Calculated properties

vdW-DF-cx gives In8 Ir1 La2 [P4/mmm] (under biaxial strain of +3.6% in the (001) plane) an average DOS within approximately ±0.4 eV of the Fermi level of 0.446 states/eV per atom, an energy relative to the unstrained structure of 22.64 meV/atom and a half-trace of the in-plane stress tensor (compression negative) of 3.929 GPa.

DFT (PBEsol) predicts that Al1 O3 Y1 [R-3c] has a lowest zone-center optical phonon frequency (negative if imaginary) of 12.75 cm^-1, a one-third of the trace of the high-frequency dielectric tensor of 4.278, a n<sub>avg</sub> (long-wavelength limit, mean over directions) of 2.068 and a refractive index difference n<sub>e</sub> − n<sub>o</sub> of -0.048. Experiment gives Al1 O3 Y1 (Pnma) a size of the birefringence of 0.017 (single crystal, at 589 nm). Experiment gives Al1 O3 Y1 (orthorhombic distorted perovskite (Pbnm), Pnma) an electronic permittivity of 3.677 (single crystal, along a, 300 K, spectroscopic ellipsometry). Experiment gives Al1 O3 Y1 (perovskite) a refractive index of 1.94 (emission peak 347 nm).